hybrid DFT (HSE06) run on Co₂Ni intermetallic, (001) thin film, slab thickness ca. 10 Å, Miller indices {100} in the underlying cubic lattice, Ru substitution at the outermost Co positions (remark: doubtful) finished: mean density of states in a window of roughly ±0.2 eV centred on EF = 0.228 states/eV per atom, spin polarization near the Fermi level = -27.23 %
hybrid DFT (HSE06) run on Mg₂NiCu intermetallic (space group Fm3̄m, No. 225) finished: calculated energy gap = 0.00 eV
vdW-DF2 run on strontium nickel germanide (SrNi₂Ge₂) (space group I4/mmm, No. 139) (remark: doubtful: it includes the strain energy of another functional's geometry) finished: formation energy per atom = -0.42 eV/atom
DFT (r2SCAN) run on Zr2V2C3N (space group C2/m) finished: cell volume per atom = 10.7 Å^3/atom
HSE12 run on Sc3Rh4Cu (space group R-3m), (10-10) surface, 6.4 Å film finished: vacuum work function = 3.81 eV
DFT (PBEsol) run on zirconium gallium antimonide (Zr₂GaSb₃) (space group P4̄m2, No. 115), Nb on the Zr site (Nb_Zr), substitution level 1/8 finished: mean density of states in a window of roughly ±0.4 eV centred on EF = 0.358 states/eV per atom
OFR2 run on HfPd₄In₃ intermetallic (space group I4/mmm, No. 139) (remark: doubtful: the k-mesh, or the interpolation on it, may be too coarse) finished: mean density of states in a window of roughly ±0.4 eV centred on EF = 0.329 states/eV per atom
BLYP run on potassium chromium hydride (K₃CrH₆) (space group Fm3̄m, No. 225), (110) slab, 8.9 Å thick layer finished: electron affinity (EA) = 1.43 eV
HSE12 run on InLiO₆Si₂ clinopyroxene(001) surface, 5.1 Å thick layer finished: calculated energy gap = 3.48 eV
r2SCAN+D3(BJ) run on GeInTe (space group R3̄m, No. 166), nanosheet, 2 monolayers finished: energy of cleavage = 0.27 J/m²
hybrid DFT (HSE06) run on W2SSeTe2 (space group P3m1), neutral Se vacancy, 24-atom cell finished: calculated largest gap near EF = 0.679 eV, calculated HOMO-LUMO energy gap ΔEHL = 0.679 eV
DFT (r2SCAN) run on La3Al2Sn2 (space group Immm), (010) surface, 11.4 Å film finished: vacuum work function = 3.49 eV
DFT (PBEsol) run on vanadium tungsten titanium carbide (VWTi₂C₄) (space group C2/m, No. 12) finished: mean density of states in a window of roughly ±0.4 eV centred on EF = 0.371 states/eV per atom
DFT (PBEsol) run on L12 Pt3Sn (space group Pm-3m) finished: formation energy per atom = -0.40 eV/atom [experiment: formation enthalpy = -200 kJ/mol (give or take 0.022, at 298 K, by direct calorimetry)]
r2SCAN+SOC run on Mg₃AuZn₈ intermetallic (space group Cm, No. 8), neutral antisite Zn on the Mg sublattice (Zn_Mg) (next to 1 Au, 3 Mg and 12 Zn), 36-atom supercell finished: mean density of states in a window of roughly ±0.4 eV centred on EF = 0.224 states/eV per atom
HSEsol+SOC run on barium strontium rhodium germanide (BaSrRhGe) (space group R3m, No. 160) finished: calculated energy gap = 0.00 eV
WC run on La₂Cu₂Ga intermetallic (space group P4/mbm, No. 127) (remark: doubtful: it includes the strain energy of another functional's geometry) finished: formation energy per atom = -0.27 eV/atom
hybrid DFT (HSE06) run on KTO (space group Pm3̄m, No. 221) finished: calculated largest gap near EF = 3.491 eV, calculated HOMO-LUMO energy gap ΔEHL = 3.491 eV [experiment: band gap = 3.6 eV (n-type)]
r2SCAN+SOC run on FLaPRh(101) surface (space group P4/nmm, No. 129), 10.7 Å thick layer finished: mean density of states in a window of roughly ±0.2 eV centred on EF = 0.294 states/eV per atom
rMS-RPBEl run on ScPtPdZn intermetallic (space group I4̄m2, No. 119), (100) slab, 8.2 Å thick layer finished: mean density of states in a window of roughly ±0.2 eV centred on EF = 0.531 states/eV per atom
hybrid DFT (HSE06) run on BaNb7O9 (space group P4/mmm), Zn substituting for Nb (site 3 of 3), 1 in 14 (remark: doubtful: it includes the strain energy of another functional's geometry) finished: ΔE_sub = 2.84 eV
r2SCAN+rVV10 run on molybdenum cobalt silicide (MoCo₃Si₅) (space group I4̄m2, No. 119), Ir on the Co site (Ir_Co) (next to 8 Si), substitution level 1/12 finished: mean density of states in a window of roughly ±0.4 eV centred on EF = 0.264 states/eV per atom
DFT (r2SCAN) run on titanium palladium nickel silicide (Ti₂PdNiSi₄) (space group Pm, No. 6) finished: mean density of states in a window of roughly ±0.4 eV centred on EF = 0.398 states/eV per atom
DFT (r2SCAN) run on titanium iron silicide (TiFe₂Si) (space group Fm3̄m, No. 225), (110) slab, 9.9 Å thick layer finished: average nearest-neighbor distance = 2.402 Å, geometric slab thickness excluding atomic radii = 8.149 Å, minimum distance between any two atoms = 2.337 Å